crystal	symmetry	case	experimental value	method	remark	result
L12 Au3Cu	-	(110) in-plane biaxial strain of +2%	-	GGA-PBEsol	-	lowest optical phonon at the zone centre (negative if imaginary) 75.11 cm⁻¹
Ga7AlS8	P3m1	uniaxial strain ∥ [11-20]: +1%	-	HSE06+D3(BJ)	-	theoretical band gap 1.91 eV
CaMg2Al2N4	Cm	-	-	GGA-PBEsol	-	electron effective mass 0.29 m_e
Co2PdSn4	R-3m	(0001) in-plane biaxial strain of +2.25%	-	GGA-PBEsol	-	lowest optical phonon at the zone centre (negative if imaginary) 87.94 cm⁻¹
Y4PNS2	P2/m	-	-	r2SCAN meta-GGA	-	electron-phonon coupling constant λ 0.388; electrons' mean free path at 300 K 7.158 nm
LiInGe2O6	R3	-	-	GGA-PBEsol	-	volume 9.8 Å³/atom
B2AsP	Cm	-	-	GFN1-xTB (tight binding)	-	highest zone-centre vibration of the computed cell 749.0 cm⁻¹; energy of mixing from BAs and BP in the P63mc structure 10.50 meV/atom
Cu2SnSb	R-3m	-	-	r2SCAN meta-GGA	-	density of states within about 0.2 eV of the Fermi level 0.438 states/eV per atom; mean Fermi velocity 10.59 10⁵ m/s; elastic constant C11 109.9 GPa; elastic constant C12 54.45 GPa; elastic constant C13 76.12 GPa; elastic constant C33 78.05 GPa
In2Se2BrI	Cm	-	-	SCAN+rVV10	-	electron effective mass 0.20 m_e
Ba2ScBiO6	R-3	-	-	HSE06 hybrid DFT	doubtful	theoretical smallest direct gap 3.693 eV; hole mass (harmonic mean over directions) 1.138 m_e
SrCa3O4	Pm-3m	(001) in-plane biaxial strain of +3%	-	vdW-DF-C09	-	energy relative to the unstrained cell 18.13 meV/atom; mean in-plane stress, positive in tension 6.132 GPa
Ca2Pt3Ag	R-3m	-	-	PET-OMAD-S (machine-learned potential)	-	lowest optical phonon at the zone centre (negative if imaginary) 51.68 cm⁻¹
PtNi3Al4	Cmmm	-	-	SevenNet-l3i5 (machine-learned potential)	doubtful: it relaxed to a cell whose proportions differ from the given one's by over 8%	lowest optical phonon at the zone centre (negative if imaginary) 72.28 cm⁻¹
Na3Ag3Sb2	R-3m	-	-	DD-RSH-CAM	-	theoretical band gap 0.76 eV
Pb3Mg2Se2Te3	Imm2	-	-	r2SCAN+rVV10	-	volume 29.0 Å³/atom
Bi4As2Se3S	Cm	-	-	GGA-PBEsol	without LO-TO splitting	highest zone-center phonon 264 cm-1
Lu3ZrO	Pm-3m	-	-	DFT-LDA	-	formation energy -1.24 eV/atom
GdAuZn2Ga	I-4m2	-	-	r2SCAN meta-GGA	-	magnetic moment 1.47 μB/atom
CsCl-type iron monosilicide	-	-	FeSi (P213): shear modulus 116.5 GPa (ultrasonic interferometry with synchrotron X-rays), Young's modulus 310 GPa	GGA-PBEsol	-	shear modulus (Hill average) 126.2 GPa; Young's modulus (Hill average) 326.0 GPa; elastic constant C11 483.3 GPa; elastic constant C12 150.0 GPa; elastic constant C44 104.6 GPa; Poisson's ratio (Hill average) 0.292
BaPdPbSi2	I4mm	-	-	SevenNet-l3i5 (machine-learned potential)	-	formation energy -0.37 eV/atom
V4Ta	R-3m	-	-	GGA-PBEsol	-	resistivity times mean free path, ρλ (along c) 5.225 10⁻¹⁶ Ω m²; Poisson's ratio (Hill average) 0.399; longitudinal speed of sound in a polycrystal 5.257 km/s; transverse speed of sound in a polycrystal 2.154 km/s; elastic Debye temperature 301.7 K
ZrV4W	F-43m	-	-	GGA-PBEsol	doubtful: the average over energy may be far from the value at the Fermi level itself, and can even change the other way	density of states within about 0.2 eV of the Fermi level 1.445 states/eV per atom
Ca2O5I	C2	-	-	GGA-PBEsol	-	formation energy -1.82 eV/atom
RbCsAu4P2	I-4m2	-	-	GGA-PBEsol	without LO-TO splitting	highest zone-center phonon 459 cm-1